Computed values

1. CoAuSi2As2 (R3m, #160), in the unit cell of CoZnSi2As2: AM05 theoretical energy gap 0.00 eV
2. CaF2 (Pmc2_1, #26), shear strain of +3.38% between the [100] and [010] directions: DFT-PBE mean nearest-neighbour distance 2.284 angstrom, distance from calcium to the closest atom in its first coordination shell 2.220 angstrom, longest Ca–X distance (X = first-shell neighbor) 2.453 angstrom
3. Tl3SbO3 (R3m, #160): DFT-PBE (remark: doubtful: the cell is unstable against strain in DFT) second-order elastic constant C11 8.62 GPa, second-order elastic constant C12 19.58 GPa, second-order elastic constant C13 7.03 GPa, second-order elastic constant C33 27.26 GPa, second-order elastic constant C44 -6.41 GPa
4. rutile SnO2 (P4_2/mnm, #136), shear strain of +2.4% between the [001] and [100] directions: MACE-MPA-0 (machine-learned potential) E_strained − E_unstrained 1.937 meV/atom, shear stress 2.065 GPa
5. AgAuSn8 (C222, #21): MACE-MPA-0 (machine-learned potential) (remark: without LO-TO splitting) maximum zone-center phonon frequency (no LO-TO splitting) 127 cm-1
6. AlAs (P6_3mc, #186), in the unit cell of AlP: GW (G0W0 from PBE) theoretical energy gap 2.36 eV; vs experiment: unstrained AlAs (F-43m): band gap 2.16 eV (approximate)
7. HfGeO4 (P-4m2, #115): DFT-PBE average volume per atom 10.9 Å3/atom; vs experiment: HfGeO4 (I41/a): volume 10.34 Å³/atom (diffraction)
8. GaAl2 (I4/mmm, #139): DFT-PBE average volume per atom 17.0 Å3/atom
9. HfGeTi2O8 (P422, #89): DFT-HSE06 theoretical direct gap E_g,dir 1.688 eV
10. GeSi3 (P3m1, #156), +1.2% biaxial strain parallel to (0001): DFT-PBE E_strained − E_unstrained 3.774 meV/atom, half-trace of the in-plane stress tensor (compression negative) 2.382 GPa
11. Pd6Ge2Si (P-6), +1% biaxial strain in the (0001) plane: DFT-r2SCAN density of states within about 0.2 eV of the Fermi energy 0.207 states/eV per atom
12. InAl2PAs2 (Imm2): DFT (LDA) directionally averaged hole effective mass (harmonic mean) 0.165 m_0
13. ScGaO3 (Cm, #8), ε_biax = -2.4% in the (010) plane, all other strains zero: CHGNet 0.3.0 (machine-learned potential) E_strained − E_unstrained 12.63 meV/atom, half-trace of the in-plane stress tensor (compression negative) -8.223 GPa
14. Al4SbAs3 (P-43m, #215): revTPSS theoretical direct gap E_g,dir 0.768 eV
15. purple plague (Al2Au) (Fm-3m, #225): DFT-PBEsol second-order elastic constant C44 53.16 GPa, ν (Hill average) 0.338, polycrystalline longitudinal sound velocity 4.714 km/s, isotropic aggregate V_S 2.332 km/s, θ_D from the mean sound velocity 297.4 K; vs experiment: Debye temperature 192 K (from 197Au recoil-free fraction, Mössbauer recoil-free fraction)
16. Ba3Eu3C2Bi2 (P6_3/mmc, #194): PBE+U average volume per atom 32.5 Å3/atom
17. MoW2O9 (Cmmm, #65), uniaxial strain ∥ [001]: -1.5%: DFT-r2SCAN lattice parameter a 7.391 angstrom, cell length b 12.79 angstrom, lattice constant c 3.738 angstrom, ρ_calc 5.711 g/cm³, mean nearest-neighbour distance 1.885 angstrom, distance from molybdenum to the closest atom in its first coordination shell 1.869 angstrom
18. Ni4GeSi3 (R3, #146), -0.5% biaxial strain parallel to (11-20): DFT-PBEsol density of states within about 0.2 eV of the Fermi energy 0.335 states/eV per atom, E_strained − E_unstrained 0.480 meV/atom, half-trace of the in-plane stress tensor (compression negative) -1.307 GPa
19. YLuCl6 (C2, #5), uniaxial strain ∥ [100]: +1%: PBE0 theoretical energy gap 6.82 eV
20. InB3N2As2 (P3m1, #156), in the unit cell of GaB3N2As2: r²SCAN+rVV10 mean nearest-neighbour distance 1.949 angstrom, average nearest-neighbor distance at the 3-coordinate In site 2.053 angstrom
21. TiW (Cmmm, #65), shear strain of +1.2% between the [010] and [100] directions: PET-MAD-S 1.6 (machine-learned potential) frequency of the lowest Γ-point optical mode (negative values denote imaginary frequencies) 142.6 cm-1
22. SiGe5N8 (Pm): DFT-r2SCAN (remark: doubtful) directionally averaged hole effective mass (harmonic mean) 6.425 m_0
23. PtNiSi2 (Pmc2_1, #26), +1.5% biaxial strain parallel to (100): SevenNet-l3i5 (machine-learned potential) E_strained − E_unstrained 3.412 meV/atom, half-trace of the in-plane stress tensor (compression negative) 2.618 GPa
24. ZrNi6Ge3Si3 (P-6m2, #187): PET-OMat-S (machine-learned potential) frequency of the lowest Γ-point optical mode (negative values denote imaginary frequencies) -88.23 cm-1
25. Cu2WS2Se2 (P2), +4.5% uniaxial strain along [010]: GW (G0W0 from PBE) theoretical direct gap E_g,dir 2.335 eV
26. MgO (Fm-3m), -0.8% biaxial strain in the (001) plane: HSE06@PBE theoretical direct gap E_g,dir 6.326 eV; vs experiment: unstrained MgO (rock-salt, Fm-3m): band gap 7.8 eV (approximate)
27. BaSnF4 (P4/nmm), -1.6% biaxial strain in the (001) plane: PBE+D3(BJ) strain perpendicular to the (001) plane 2.030 %
28. MgCdSnGeO6 (R3, #146), ε_biax = +3% in the (0001) plane, all other strains zero: DFT-PBEsol m_e* 0.20 m_0
29. AuScZn2 (Fm-3m, #225): PBE+SOC theoretical energy gap 0.00 eV
30. Sn3S4Se2 (P3m1, #156): HSE06@PBE theoretical direct gap E_g,dir 1.788 eV
31. Rb2KInF6 (Fm-3m, #225), +2.4% biaxial strain parallel to (001): DFT-r2SCAN theoretical energy gap 6.12 eV
32. SnSi4C (P3m1, #156), -0.8% biaxial strain parallel to (0001): DFT-PBEsol density of states within about 0.2 eV of the Fermi energy 0.271 states/eV per atom, E_strained − E_unstrained 0.762 meV/atom, half-trace of the in-plane stress tensor (compression negative) -0.707 GPa